DFT results

According to r2SCAN, ZrGeSiO6 (P2) has a CBM effective mass of 0.69 m_e.
At the MACE-MPA-0 (machine-learned potential) level, Zr₃Mn₃Sn₂ (P-6m2, no. 187) shows a volume of 19.5 Å^3/atom.
According to PBE, ordered Hf₀.₅Zr₀.₅O₂ (P-4m2, no. 115) has a calculated E_gap of 4.29 eV.
At the WC level, TiVO₄ (P2₁/c, no. 14) shows a magnetic moment per atom of 0.17 μB/atom.
At the PBEsol level, ordered Sn₀.₂₅Si₀.₇₅O₂ (Immm, no. 71) (-3% biaxial strain in the (010) plane) shows a lowest zone-center optical phonon frequency (negative if imaginary) of 150.9 cm⁻¹, an average high-frequency dielectric constant of 3.611 and a directionally averaged long-wavelength refractive index of 1.900.
According to PBE, NbZrCrN₃ (P3m1, no. 156) has a formation energy of -1.01 eV per atom.
According to PBEsol, Hf₂TiCN₂ (Imm2, no. 44) has a volume of 11.0 Å^3/atom.
At the GFN1-xTB (tight binding) level, GaAl₂P₃ (Imm2, no. 44) shows a bulk modulus B0 of 68 GPa.
According to r2SCAN+D4, Al2PAs (P3m1) (remark: without LO-TO splitting) has a top zone-centre optical mode of 450 cm⁻¹.
According to HSE06@PBE, an atomically thin sheet of WS₂ (+2% uniaxial strain in its plane, at right angles to a shortest lattice vector) has a calculated lowest direct band-gap energy E_dir of 2.356 eV.
According to r2SCAN, a sheet of SnCdO2 (remark: doubtful) has an EA of 3.71 eV.
At the HSE06@PBE level, InGa₃Al₂N₆ (P-4m2, no. 115) (+1.5% biaxial strain in the (001) plane) shows a calculated lowest direct band-gap energy E_dir of 2.462 eV.
At the r2SCAN+rVV10 level, ordered Ga₀.₇₅Al₀.₂₅P (R3m, no. 160) (at 1.5 GPa) shows a CBM effective mass of 0.40 m_e.
At the SevenNet-0 (machine-learned potential) level, Au₂In₆Sn (P-3m1, no. 164) (-1.2% biaxial strain in the (0001) plane) shows an energy relative to the unstrained structure of 0.659 meV atom⁻¹ and a mean biaxial stress (tension positive) of -0.307 GPa.
At the SevenNet-0 (machine-learned potential) level, SnSi₂Ge₃ (Imm2, no. 44) shows a G_Hill of 18.78 GPa, a polycrystalline Young's modulus (Hill) of 50.69 GPa, a Poisson's ratio from the Hill-averaged bulk and shear moduli of 0.350, an empirically predicted hardness HV of 2.836 GPa, an aggregate compressional wave velocity VP of 4.242 km s⁻¹ and a transverse acoustic velocity vT in polycrystalline form of 2.039 km s⁻¹.
At the PET-OMat-S (machine-learned potential) level, orthorhombic CrAs (-0.8% biaxial strain in the (100) plane) shows a volume of 15.1 Å^3/atom. Measurements on unstrained CrAs (Pnma) find a volume of 15.57 Å³/atom (diffraction).
According to SCAN, Ge3Sn (P3m1) has a formation energy of 0.08 eV per atom.
According to LAK, Nb₃CS₂ (P-3m1, no. 164) (at 6 GPa) has a density of states N(E) averaged over approximately EF ± 0.4 eV of 0.608 states/eV per atom.
At the PBEsol level, LaPb₂NbO₆ (Pmm2, no. 25) shows a CBM effective mass of 0.40 m_e.
At the PBE level, Ba3HfTi2O9 (Cmm2) shows a calculated lowest direct band-gap energy E_dir of 2.439 eV.
According to r2SCAN, berthierite (FeSb₂S₄) (Pnma, no. 62) (at 4 GPa) has a volume of 18.9 Å^3/atom. As measured, FeSb2S4 (Pnma) at ambient pressure has a volume of 21.77 Å³/atom (diffraction).
According to PBEsol, MoRe₃ (Pmm2, no. 25) has a volume of 14.8 Å^3/atom.
According to LDA, BaPd2Sb2 (P4/mmm) (+2% biaxial strain in the (001) plane) has a density of states N(E) averaged over approximately EF ± 0.2 eV of 0.360 states/eV per atom.
At the PBEsol level, Sr₂TiNbO₆ (P4/mmm, no. 123) shows a lattice parameter along the a axis of 5.593 angstrom, a cell length c of 3.971 angstrom, a density ρ of 5.508 g/cm³ and a mean nearest-neighbor separation of 2.139 angstrom.